crystal & symmetry & system & measured & method & volume [Å³/atom] \\
\hline
cubic cesium fluorosilicate & Fm$\bar{3}$m & - & volume 19.52 Å³/atom (diffraction) & HSE & 20.4 \\
ZrMoBe4 & F-43m & - & - & r²SCAN & 11.8 \\
monoclinic arsenic selenide & - & - & volume 25.93 Å³/atom (diffraction) & r2SCAN+rVV10 & 26.1 \\
tetragonal Ca$_2$GeSiN$_4$ & I$\bar{4}$ & - & - & HSE & 12.6 \\
tetragonal Ni$_5$CuP & P4/mmm & - & - & GGA-PBE & 11.5 \\
orthorhombic CsCuBeS$_2$ & Cmme & - & - & r²SCAN & 22.5 \\
tetragonal KFeI$_4$ & P4/nbm & - & - & r2SCAN+U & 43.8 \\
trigonal sodium metaphosphate & P3$_1$ & - & NaPO3 (P21/c): volume 13.00 Å³/atom (diffraction) & HSE & 14.7 \\
TiV2BeGe & I4/mmm & - & - & r²SCAN & 13.3 \\
LaCo4Ni & P-6m2 & - & - & r²SCAN & 14.5 \\
rhombohedral BaEuTe$_2$ & R$\bar{3}$m & - & - & GGA-PBE & 39.4 \\
tetragonal TiTaVO$_6$ & P4$_2$nm & - & - & GGA-PBE & 11.0 \\
WBr2F & Cmcm, no. 63 & - & - & r2SCAN+U+rVV10 & 25.6 \\
rhombohedral KCoVO$_4$ & R$\bar{3}$ & - & - & r2SCAN+U+rVV10 & 15.0 \\
GeSb2O6 & P312 & - & - & GGA-PBE & 12.8 \\
rhombohedral YZrN & R$\bar{3}$m & no spin & - & rev-vdW-DF2 & 18.1 \\
LiZnBO3 & Cc & - & - & r²SCAN & 9.5 \\
FeOCl-type zirconium nitride bromide & - & - & volume 21.37 Å³/atom (diffraction) & GGA-PBE & 24.6 \\
orthorhombic Fe$_3$NiP$_4$ & Pmc2$_1$ & - & - & r²SCAN & 11.4 \\
monoclinic Y$_3$Ni$_2$Ge$_4$ & C2/m & - & - & r²SCAN & 18.8 \\
orthorhombic disodium tungstate & Fddd & - & Na2WO4 (Fd-3m): volume 13.59 Å³/atom (298 K, diffraction) & r²SCAN & 15.1 \\
monoclinic NaCr$_3$O$_6$ & C2/c & - & - & GGA-PBE & 11.9 \\
orthorhombic calcium hydrogen difluoride & Fddd & - & - & r²SCAN & 10.5 \\
hexagonal KZnP & P6$_3$/mmc & - & volume 24.48 Å³/atom (diffraction) & GGA-PBE & 24.9 \\
tetragonal Li$_3$Pd$_2$Ag$_4$Al$_3$ & I4/mmm & - & - & r²SCAN & 14.8 \\
rhombohedral Ti$_2$PTe$_2$ & R$\bar{3}$m & - & - & r2SCAN+D3 & 21.8 \\
hexagonal RbPbSb & P6$_3$mc & - & - & r2SCAN+rVV10 & 39.7 \\
monoclinic AsSeI & P2$_1$/m & - & AsSeI (P21/c): volume 30.09 Å³/atom (diffraction) & GGA-PBE & 34.8 \\
monoclinic SrPbO$_2$ & Cm & - & - & r2SCAN+rVV10 & 17.3 \\
Na2CrO3 & Cmc21 & - & - & r2SCAN+U & 13.6 \\
monoclinic PtPoO$_4$ & C2/c & - & - & r2SCAN+rVV10 & 11.8 \\
tetragonal VWO$_4$ & I4$_1$md & - & - & r2SCAN+rVV10 & 10.8 \\